Within revTPSS, β-FeB [Pnma, no. 62] is found to have a compression modulus of 311 GPa. Experiment gives it a bulk modulus of 248 GPa (powder, X-ray diffraction in a diamond anvil cell to 24 GPa).
T′-Nd2CuO4 [I4/mmm] was studied in revTPSS (remark: 4f moments left out), where its spin contribution to the Cu magnetic moment equals 0.07 Bohr magnetons. Experimentally, Nd2CuO4 (I4/mmm) has an ordered moment of 0.46 μB (for Cu, neutron scattering).